Calculations on MgNb2O6 (P21/c) with AM05 (remark: doubtful: it includes the strain energy of another functional's geometry) yield a ΔE_f of -2.63 eV/atom. Measurements on MgNb2O6 (Pbcn) find a formation enthalpy of -2576 kJ/mol (powder, DSC heat of reaction of MgO with Nb2O5).
Calculations on CuMg₂ (P6₃/mmc) with MS1 yield a ΔE_f of -0.05 eV/atom. As measured, CuMg2 (orthorhombic, Fddd) has a formation enthalpy of -29.5 kJ/mol (298 K).
With WC, we obtain for InLiNa₂I₄ (I4/mmm) a ΔE_f of -1.17 eV/atom.
With HSE06, we obtain for vacancy-ordered double perovskite Cs2GeCl6 (Fm-3m) a ΔE_f of -1.50 eV/atom. Experimentally, Cs2GeCl6 (Fm-3m) has a formation enthalpy of -1451 kJ/mol (single crystal, 298 K).
Calculations on Zn₂CdMg₂Se₅ (R3m) with PBEsol yield a ΔE_f of -0.85 eV/atom.
With RPA@r²SCAN, we obtain for PtPd (I41/amd) a ΔE_f of -0.04 eV/atom.
With PBEsol, we obtain for Cu₂ScLuO₂Te₂ (P4mm) a ΔE_f of -1.76 eV/atom.
Calculations on Pt₂Ti₂Sr (I4/mmm) with MS2 (remark: doubtful: it includes the strain energy of another functional's geometry) yield a ΔE_f of -0.68 eV/atom.
With r²SCAN+D3(BJ), we obtain for Ga₃In₃Se₂STe₃ (P1) a ΔE_f of -0.50 eV/atom.
With r²SCAN+SOC, we obtain for AuBa₂ (I4/mmm) (remark: doubtful: it includes the strain energy of another functional's geometry) a ΔE_f of -0.55 eV/atom.
With BEEF-vdW, we obtain for CuAu₂SrGe (Imm2) a ΔE_f of -0.39 eV/atom.
Calculations on Ga₄B₂N₄AsP (Cm) with r2SCAN yield a ΔE_f of -0.43 eV/atom.